First-principles data

## C15 TiCo2 (Fd-3m), under +5.4% shear between [001] and [110]
MEAM (force field) results
energy relative to the unstrained cell: 11.00 meV/atom
shear stress: 5.417 GPa

## Zr2InAl (Cmmm)
MS-PBEl results
density of states within about 0.2 eV of the Fermi level: 0.667 states/eV per atom
mean Fermi velocity: 4.371 10⁵ m/s

## tetragonal AuIn2 (I4/mcm)
HSE06 results
remark: doubtful: differences from other cells or methods may come from unequal k-meshes, smearings or other settings; without LO-TO splitting
highest zone-center phonon frequency: 145 cm-1

## tetragonal Ba2LaNbO6 (I4/m), [100] axis strained uniaxially by -0.8%
revM11 results
calculated smallest direct gap: 10.33 eV

## trigonal GaGeO3 (P-31m), lattice fixed to that of GaSiO3
LDA results
calculated smallest direct gap: 3.577 eV

## Cd2La2Sb2N (I4/mmm)
HSE06 results
calculated band gap: 0.00 eV

## orthorhombic GeS (Cmc21)
optB86b-vdW results
calculated band gap: 0.91 eV
experimental value: GeS (orthorhombic, Pnma): band gap 1.8 eV

## tetragonal Rh5Zn (P4/mmm), (001) in-plane biaxial strain of +2.4%, no out-of-plane cell relaxation
HSE06 results
calculated band gap: 0.00 eV

## AgBS2 (C2/c), -2% biaxial strain in the (001) plane
HSE06+D3 results
calculated smallest direct gap: 2.992 eV
energy relative to the unstrained cell: 4.778 meV/atom
mean in-plane stress, positive in tension: -1.881 GPa

## KAlSi (P63/mmc)
PBEsol results
bulk modulus: 35 GPa

## cubic YAg (Pm-3m)
PET-OMAD-S (machine-learned potential) results
shear modulus (Hill average): 27.65 GPa
Young's modulus (Hill average): 73.01 GPa
elastic constant C11: 92.88 GPa
elastic constant C12: 55.19 GPa
elastic constant C44: 35.74 GPa
Poisson's ratio (Hill average): 0.320
experimental value: C11 102.4 GPa (300 K, experiment quoted from Morris et al. 2004), C12 54 GPa (300 K, experiment quoted from Morris et al. 2004), C44 37.2 GPa (300 K, experiment quoted from Morris et al. 2004)

## tetragonal SrGaAlSe4 (P4/nbm)
r2SCAN results
remark: without LO-TO splitting
highest zone-center phonon frequency: 404 cm-1